## CdCl2-type nickel chloride [R-3m]
PBE+D3(BJ) results
computed band gap Eg: 1.00 eV
expt.: band gap 4.7 eV (single crystal, 100 K, photoconductivity)

## Al2PAs [Cm], at 3 GPa
PBEsol results
hole effective mass (harmonic mean over directions): 0.300 m_e

## TiCrCo2Sb2 [R3m], +0.5% uniaxial strain along [11-20]
PBEsol results
unit-cell parameter c: 19.96 angstrom
volumetric mass density: 7.909 g/cc
mean nearest-neighbour distance: 2.474 angstrom
minimum first-shell coordination distance d_min of Cr: 2.473 angstrom
longest Cr–neighbour distance in the first coordination sphere: 2.531 angstrom
average lateral strain: -0.150 %

## TiMoN2 [P-6m2]
WC results
N(E) within ~0.2 eV of EF: 0.438 states/eV per atom
average Fermi velocity: 4.606 10⁵ m/s
shear modulus (VRH average): 63.44 GPa
VRH Young's modulus: 176.5 GPa
elastic constant C11: 343.8 GPa
elastic constant C12: 298.2 GPa

## ordered ZnS0.75Se0.25 [P3m1]
PBEsol results
unit-cell parameter a: 3.835 angstrom
unit-cell parameter c: 12.57 angstrom
volumetric mass density: 4.529 g/cc
mean nearest-neighbour distance: 2.334 angstrom

## Pt2ZnSn [F-43m]
rev-vdW-DF2 results
atomic volume: 17.3 A^3/atom

## SnGeTi2O8 [Pmmm], +0.8% [001] uniaxial strain
rigid-ion Morse (force field) results
atomic volume: 10.6 A^3/atom

## SrRuO3 [Cmcm], at 5 GPa
PET-OMat-S (machine-learned potential) results
atomic volume: 12.0 A^3/atom
expt.: SrRuO3 (Pnma) at ambient pressure: volume 12.08 Å³/atom (diffraction)

## GeSi5 [Imm2], at 4 GPa
PET-OMat-S (machine-learned potential) results
atomic volume: 20.0 A^3/atom

## Fe2CoNi [Cmcm]
PET-OMat-S (machine-learned potential) results
shear modulus (VRH average): 60.50 GPa
VRH Young's modulus: 163.1 GPa

## Cr2AlAs [P21], (100) biaxial strain, ε = +1.5%
PBEsol results
unit-cell parameter a: 4.611 angstrom
b-axis length: 4.786 angstrom
unit-cell parameter c: 4.822 angstrom
volumetric mass density: 6.432 g/cc
mean nearest-neighbour distance: 2.390 angstrom
minimum first-shell coordination distance d_min of Al: 2.480 angstrom

## CdSnS2 [P-6m2]
LDA results
heat of formation: -0.28 eV/atom